Calculated properties

Q: What does DFT (PBE) give for Ta$_4$Rh$_3$Co$_9$ in #187?
A: The lattice constant a is 5.285 Å and the lattice constant c is 8.452 Å.

Experiment gives SrS (Fm-3m) a = 6.015 Å and a density of 3.643 g/cm³.
Q: What does DFT (PBEsol) give for rock salt strontium sulphide in #225?
A: The lattice constant a is 5.976 Å, the density is 3.724 g/cm³ and the mean distance to the nearest neighbour is 2.988 Å.

Q: What does DFT (PBEsol) give for Ga$_2$AlAs$_3$ in #115 (+1.5% biaxial strain in the (110) plane)?
A: The lattice constant a is 4.027 Å, the lattice constant c is 17.29 Å, the density is 4.635 g/cm³, the mean distance to the nearest neighbour is 2.474 Å, the shortest distance from Al to its first shell of neighbours is 2.472 Å and the longest distance from Al to its first shell of neighbours is 2.472 Å.

Q: What does DFT (r2SCAN) give for MoW2N3 in I4/mmm (at 4 GPa)?
A: The lattice constant a is 2.889 Å, the lattice constant c is 14.62 Å, the density is 13.77 g/cm³, the mean distance to the nearest neighbour is 2.116 Å, the shortest distance from W to its first shell of neighbours is 2.152 Å and the longest distance from W to its first shell of neighbours is 2.228 Å.

Q: What does DFT (PBE) give for GeSi$_2$ in #8 (+1.6% uniaxial strain along [010])?
A: The lattice constant a is 10.90 Å, the lattice constant b is 3.991 Å, the lattice constant c is 12.96 Å, the density is 3.035 g/cm³, the mean distance to the nearest neighbour is 2.383 Å and the shortest distance from Ge to its first shell of neighbours is 2.424 Å.

When unstrained TiSi (orthorhombic, Pnma) is measured, the density is 4.34 g/cm³ (printed as specific gravity).
Task: estimate the DFT (PBEsol) result for titanium monosilicide in #65 (+0.8% uniaxial strain along [001]).
Answer: lattice constant a 3.604 Å, lattice constant b 4.114 Å, lattice constant c 3.815 Å, density 4.460 g/cm³, mean distance to the nearest neighbour 2.624 Å and shortest distance from Si to its first shell of neighbours 2.624 Å

Q: What does DFT (PBEsol) give for TiRu2Al in P4/mmm (+1% uniaxial strain along [001])?
A: The lattice constant a is 3.011 Å, the lattice constant c is 6.057 Å, the density is 8.374 g/cm³, the mean distance to the nearest neighbour is 2.609 Å, the shortest distance from Ti to its first shell of neighbours is 2.620 Å and the longest distance from Ti to its first shell of neighbours is 2.620 Å.

Task: estimate the PBE+D3(BJ) result for MnBi2Se2Te2 in R3m (+2% biaxial strain in the (0001) plane).
Answer: lattice constant a 4.245 Å, lattice constant c 38.13 Å, density 7.416 g/cm³, mean distance to the nearest neighbour 2.887 Å, shortest distance from Bi to its first shell of neighbours 2.883 Å and longest distance from Bi to its first shell of neighbours 3.231 Å